- As2 Cs1 O8 Pu1 [No. 147]: r2SCAN shifted to the HSE06 gap refractive index at 589 nm (E ⊥ c) 1.86, refractive index along the c axis at 589 nm 1.95
- K2Cr2O7 [P-1]: r2SCAN shifted to the HSE06 gap refractive index at 589 nm at 33° to the c axis 1.91, n(589 nm) at 45° from the b axis 1.96, index of refraction at 54° to the a-axis for a wavelength of 589 nm 2.00
- Mg3MnH7 [P63/mmc]: r2SCAN shifted to the HSE06 gap refractive index at 589 nm (E ⊥ c) 2.13, refractive index along the c axis at 589 nm 2.09
- Br6 Mn1 Na1 Tl1 [No. 149]: r2SCAN+U+rVV10 shifted to the HSE06 gap refractive index at 589 nm (E ⊥ c) 2.55, refractive index along the c axis at 589 nm 2.33
- Br6 In1 Pb1 Tm1 [No. 163]: r2SCAN+rVV10 shifted to the HSE06 gap refractive index at 589 nm (E ⊥ c) 2.16, refractive index along the c axis at 589 nm 2.10
- C13H14F2N6O2 [P-1]: r2SCAN+rVV10 shifted to the HSE06 gap n(589 nm) at 57° from the b axis 1.54, index of refraction at 36° to the a-axis for a wavelength of 589 nm 1.76, refractive index at 589 nm at 25° to the c axis 1.80
- NaBi(SO4)2 [P21/m]: r2SCAN shifted to the HSE06 gap with spin–orbit coupling index of refraction for b-polarized light (589 nm) 1.77, refractive index at 589 nm at 40° to the c axis 1.81, index of refraction at 46° to the a-axis for a wavelength of 589 nm 1.84
- Ca1 O6 Sr1 V2 [No. 26]: r2SCAN+U shifted to the HSE06 gap na(589 nm) 2.48, index of refraction for b-polarized light (589 nm) 2.88, refractive index along the c axis at 589 nm 2.95
- Sr3LaZnRuO8 [Amm2]: r2SCAN shifted to the HSE06 gap na(589 nm) 2.31, index of refraction for b-polarized light (589 nm) 2.30, refractive index along the c axis at 589 nm 2.26
- NH4MnF3 [Pnma]: r2SCAN+U shifted to the HSE06 gap na(589 nm) 1.51, index of refraction for b-polarized light (589 nm) 1.50, refractive index along the c axis at 589 nm 1.51 [measured: NH4MnF3 (Pm-3m): refractive index = 1.49 (powder, at 589 nm, grain immersion); NH4MnF3 (cubic perovskite, Pm-3m): refractive index = 1.493 (visible range)]
- NiMn15O32 [R-3m]: r2SCAN+U shifted to the HSE06 gap refractive index at 589 nm (E ⊥ c) 2.60, refractive index along the c axis at 589 nm 2.63
- Fe1 Li4 Ni1 O6 [No. 5]: r2SCAN+U shifted to the HSE06 gap index of refraction at 589 nm for light polarized perpendicular to the ab-plane 2.46, index of refraction for b-polarized light (589 nm) 2.72, na(589 nm) 2.75
- Ac1 Na5 O4 [No. 12]: r2SCAN shifted to the HSE06 gap index of refraction at 24° to the a-axis for a wavelength of 589 nm 1.77, index of refraction for b-polarized light (589 nm) 1.81, refractive index at 589 nm at 36° to the c axis 1.81
- Cd1 F6 Li1 Mo1 [No. 163]: r2SCAN+U shifted to the HSE06 gap refractive index at 589 nm (E ⊥ c) 1.60, refractive index along the c axis at 589 nm 1.58
- Li2MnSiO4 [Pmn21]: r2SCAN+U shifted to the HSE06 gap na(589 nm) 1.70, index of refraction for b-polarized light (589 nm) 1.68, refractive index along the c axis at 589 nm 1.70
- B4 O8 Pu1 [No. 15]: r2SCAN shifted to the HSE06 gap n(589 nm) at 31° from the b axis 1.97, index of refraction at 35° to the a-axis for a wavelength of 589 nm 1.99, refractive index at 589 nm at 8° to the c axis 2.07